crystal	symmetry	system	theory	remark	atomic volume [Å³ per atom]	measured
indium gallium nitride InGa5N6	P3m1	(0001)-plane biaxial strain: +3%	r2SCAN	-	13	-
tetrataenite (FeNi)	-	-	MEAM (force field)	-	12	volume = 11.49 Å³/atom (diffraction)
Li2BiSbS4	Pmma	at 1 GPa	LDA	-	20	-
aluminum selenide Al2Se3	P-3m1	uniaxial [1-100] strain of +1.6%	PBE+D3(BJ)	-	22	unstrained Al2Se3 (Cc): volume = 24.63 Å³/atom (diffraction)
3C-SiC	F-43m	(111)-plane biaxial strain: -2%	GFN1-xTB (tight binding)	-	11	unstrained SiC (F-43m): volume = 10.35 Å³/atom (diffraction)
WC-type HfN	-	-	PBEsol	-	12	HfN (Fm-3m): volume = 11.53 Å³/atom (diffraction)
tantalum niobium carbide TaNbC2	P-6m2	-	LDA	-	13	-
SnBiSbTe4	R3m	-	rev-vdW-DF2	-	33	-
Fe-Ir-Ni compound FeIr3Ni2	P3m1	-	PET-OMat-S (machine-learned potential)	-	13	-
fcc Pm	-	-	PBE	-	34	-
InAlSb2	P-4m2	-	TPSS	-	33	-
SiGe	Pmm2	(001)-plane biaxial strain: +1.6%	GFN1-xTB (tight binding)	-	24	-
Ag-Ni-Sn compound Ag3Ni3Sn2	P-6m2	-	MACE-MPA-0 (machine-learned potential)	-	16	-
Sr-Ca-Mn-Bi compound SrCaMn2Bi4	P4mm	-	PET-OMat-S (machine-learned potential)	not the ground state	29	-
Co-Pd-Ni compound CoPd3Ni2	Amm2	(001)-plane biaxial strain: +1%	MACE-MPA-0 (machine-learned potential)	-	14	-
ThCr2Si2-type Co2BaAs2	-	-	SevenNet-0 (machine-learned potential)	-	20	-
KScNb2O6	P4/mmm	at 20 GPa	PBE	-	12	-
Mo2CuAl	P4/mmm	-	PET-OMat-S (machine-learned potential)	-	15	-
Al2S3	R-3c	+3% biaxial strain in the (0001) plane	PBE	-	18	-
Sr2HfTiO6	Fm-3m	-	PBE	-	13	-
TiSiO4	P2	-	PBE	-	17	-
Mo-Ni-Cu-Al compound MoNiCuAl	Pmmm	(001)-plane biaxial strain: -0.5%	PBEsol	-	13	-
Li2ZrTeO6	R3	-1.6% biaxial strain in the (0001) plane	LDA+SOC	-	10	unstrained Li2ZrTeO6 (R3): volume = 10.69 Å³/atom (diffraction)
lead hafnium titanium oxide Pb2HfTiO6	P4/mmm	-	PBEsol	-	13	-
Sc-Ag compound ScAg2	I4/mmm	uniaxial [110] strain of +1%	PET-OMat-S (machine-learned potential)	-	19	-
scandium indium nitride ScIn3N4	Pm-3m	-	PBE	-	13	-
Ge2SSe	P2_1/m	uniaxial [100] strain of -0.8%	rev-vdW-DF2	-	22	-
Cd4Te3Se	P-43m	(111)-plane biaxial strain: -1.5%	PET-OMAD-S (machine-learned potential)	-	32	-
HfZrTi2O8	C222	+0.8% uniaxial strain along [001]	PBEsol	-	13	-
Hg2SSe	P3m1	-2.4% biaxial strain in the (0001) plane	LAK	-	29	-
HfZr2CN2	I4mm	-	PW91	-	12	-
GaAlAsBi	Pmm2	uniaxial [001] strain of -1%	PBE	-	28	-